Computed values

According to DFT-r2SCAN, YGeNO2 (Imma) has a volume of 11 Å³/atom.

In the lab, LuCuS2 (Pnma) shows a volume of 20.06 Å³/atom (diffraction). According to SevenNet-0+D3(BJ) (machine-learned potential), LuCuS2 (P3m1) has a volume of 19 Å³/atom.

Experimentally, CuInTe2 (I-42d) has a volume of 29.33 Å³/atom (diffraction). According to DFT (LDA), chalcopyrite CuInTe2 has a volume of 29 Å³/atom.

According to DFT-r2SCAN, ordered Ti0.5Zr0.5B2 (P6/mmm) has a volume of 9 Å³/atom.

According to r2SCAN+D3(BJ), TiMo2Se6 (P3m1) (-1.5% biaxial strain in the (0001) plane) has a volume of 20 Å³/atom.

According to MACE-MPA-0 (machine-learned potential), LaIrSiC (P4/nmm) has a volume of 17 Å³/atom.

According to DFT-PBEsol, Pb6S5 (C2/m) has a volume of 27 Å³/atom.

At the rVV10 level, AlSBr (C2/m) shows a volume of 26 Å³/atom.